DFT results

We ran r2SCAN on Al2LaBaO6 (space group #123) and found that its calculated bandgap is 0.0 eV.
We ran M08-SO on NbBaO3 (space group #194) and found that its calculated HOMO-LUMO gap is 3.526 eV.
We ran PBEsol on a neutral carbon vacancy defect (site 1 of 4) in TiSi5C6 (space group #146) (48 atoms per supercell, pure elements as reference) and found that its ΔEf is 2.2 eV.
We ran PBEsol on RuPu (space group #221) (remark: doubtful) and found that its volume is 18 A^3/atom. Experimentally, it has a volume of 19.03 Å³/atom (diffraction).
We ran PBEsol on a Ti5As2S(100) slab (space group #55) (10.2 Å slab) and found that its N(E) within ~0.2 eV of EF is 1.034 states/eV per atom.
When a GaFeMnV(110) slab (space group #216) (4.0 Å slab) is calculated with r2SCAN (remark: doubtful), the electron work function is 4.4 eV.
When a SnIn2Ni6Sb(11-20) slab (space group #187) (8.3 Å slab) is calculated with PBEsol, the electron work function is 4.7 eV.
When substitutional sulfur on the selenium site (5-fold site) in BiBaSe3 (space group #2) (1 out of 18) is calculated with r2SCAN-L (remark: doubtful: it includes the strain energy of another functional's geometry), the substitution energy E_sub is -0.1 eV.